DFT results

We ran rVV10 on PtSnZrS6 [P3m1] (remark: without LO-TO splitting) and found that its highest Γ-point phonon frequency is 339 cm^-1. We ran PET-OMAD-S (machine-learned potential) on AlAg2Sr2 [Immm] and found that its average volume per atom is 26 Å³ per atom. We ran LDA on PdCsO6Br [P312] and found that its lowest optical-branch frequency at the BZ center (negative for an imaginary mode) is 59.67 cm^-1, its average high-frequency dielectric constant is 5.045 and its n_avg (long-wavelength limit, mean over directions) is 2.246. When AlPt5 [P4/mmm] is calculated with HSE06 (remark: without LO-TO splitting), the highest Γ-point phonon frequency is 352 cm^-1. We ran PBEsol on In3ZnAg4La2 [Amm2] (+4.5% [100]/[010] shear strain) (remark: without LO-TO splitting) and found that its highest Γ-point phonon frequency is 229 cm^-1. When Y2ScAg [P4mm] is calculated with PBEsol, the room-temperature resistivity is 68 micro-ohm cm. We ran PBEsol+D3 on CuC2NH2I [P-1] and found that its average volume per atom is 14 Å³ per atom. When wurtzite-stannite CdCu2SiS4 is calculated with r2SCAN+D3(BJ)-ATM, the average high-frequency dielectric constant is 6.728 and the n_avg (long-wavelength limit, mean over directions) is 2.594. When ordered Mg0.2Zn0.8S [I-4] is calculated with r2SCAN, the lowest optical-branch frequency at the BZ center (negative for an imaginary mode) is 96.45 cm^-1, the average high-frequency dielectric constant is 5.042, the n_avg (long-wavelength limit, mean over directions) is 2.245 and the optical birefringence (extraordinary minus ordinary) is -0.001. We ran r2SCAN+D3(BJ) on ZrAl2N2 [R-3m] (in the Sc2ZrN2 lattice) and found that its density of states within about 0.2 eV of the Fermi energy is 0.194 states/eV per atom. When La2HfO5 [Cmcm] is calculated with HSE06+BSE, the refractive index at 589 nm including excitonic effects is 2.008. When 3R-MoSe2 [R3m] is calculated with r2SCAN+rVV10 (remark: without LO-TO splitting), the highest Γ-point phonon frequency is 352 cm^-1. As measured, MoSe2 (bilayer, P63/mmc) has a highest zone-centre phonon of 354 cm⁻¹ (few layers, 2 layers, 4 K, near-resonant Raman). We ran PET-OMAD-S (machine-learned potential) on Sn3Pb7 [C2/m] (biaxially strained by -1% in the (001) plane) and found that its lowest optical-branch frequency at the BZ center (negative for an imaginary mode) is 25.13 cm^-1. When CuPt3 [I4/mmm] is calculated with PBEsol, the phonon-limited in-plane resistivity ρab at room temperature is 18.05 micro-ohm cm, the phonon-limited electrical resistivity ρc at room temperature is 27.28 micro-ohm cm, the electron-phonon coupling constant λ is 0.456 and the conduction-electron mean free path at room temperature is 5.534 nm. We ran SevenNet-0 (machine-learned potential) on LuSbO2 [C2/m] and found that its average volume per atom is 17 Å³ per atom. When PtGe2 [Pnnm] (+2% biaxial (001) strain at constant perpendicular cell length) is calculated with HISS, the calculated band-gap energy is 0.0 eV. Experiment gives unstrained PtGe2 (Pnnm) a band gap of 0 eV (metallic, no gap). When Y2Fe2CSi2 [C2/m] (at 6 GPa) is calculated with r2SCAN, the a is 10.39 angstrom, the unit cell dimension b is 3.874 angstrom, the unit-cell edge length c is 6.637 angstrom, the crystallographic density Dx is 5.781 g/cm3, the avg. NN distance rNN is 2.120 angstrom and the shortest Y–X distance (X in the first shell) is 2.532 angstrom. We ran HSE06 on Sr2OIBr [Ima2] (+1.5% biaxial (100) strain at constant perpendicular cell length) and found that its calculated band-gap energy is 4.6 eV. When Al2GaIn2As5 [I-4m2] is calculated with r2SCAN (remark: without LO-TO splitting), the highest Γ-point phonon frequency is 374 cm^-1. When KCsH2O2 [P1] is calculated with AFQMC, the cohesive energy (E_coh) is 3.396 eV atom⁻¹. We ran r2SCAN on Ba6Se3TeS2 [C2/m] and found that its shortest Se–X distance (X in the first shell) is 3.299 angstrom and its longest Se bond length in the first coordination shell is 3.344 angstrom. We ran PBEsol on Ga3InAsSb3 [Cm] (under 1.5 GPa) and found that its average volume per atom is 22 Å³ per atom. We ran PBEsol+DMFT on MnPt [P4/mmm] (biaxially strained by +1.5% in the (110) plane) and found that its long-time d-shell moment in the paramagnet (maximum over sites) is 3.956 μB and its largest instantaneous d-shell magnetic moment is 4.057 μB. We ran BEEF-vdW on RbSiH2 [C2] and found that its E_form is -0.1 eV atom⁻¹. When CdSb2 [Pna21] is calculated with PET-OMAD-S (machine-learned potential), the E_form is 0.0 eV atom⁻¹. We ran LDA on ScFe2MoN [P4/mmm] (in the MoFe2GaN lattice) and found that its calculated band-gap energy is 0.0 eV. We ran PBEsol on CuPt2Co [C2/m] and found that its calculated band-gap energy is 0.0 eV. We ran N12 on Rb2HfBr4I2 [C2/m] (+2.4% uniaxial strain along [010]) and found that its average high-frequency dielectric constant is 3.420 and its n_avg (long-wavelength limit, mean over directions) is 1.849. We ran r2SCAN on AlGa2B2P5 [Cm] (in the Ga2AlB2As5 lattice) and found that its lowest optical-branch frequency at the BZ center (negative for an imaginary mode) is 105.2 cm^-1. We ran r2SCAN on rutile SnO2 [P42/mnm] and found that its calculated band-gap energy is 1.8 eV. When it is measured, the band gap is 3.5 eV (rutile). We ran optB88-vdW on CuNb2C [R-3m] and found that its average volume per atom is 14 Å³ per atom. We ran PBEsol on Ba2SnO4 [Pbam] and found that its conduction-band effective mass is 0.38 m0.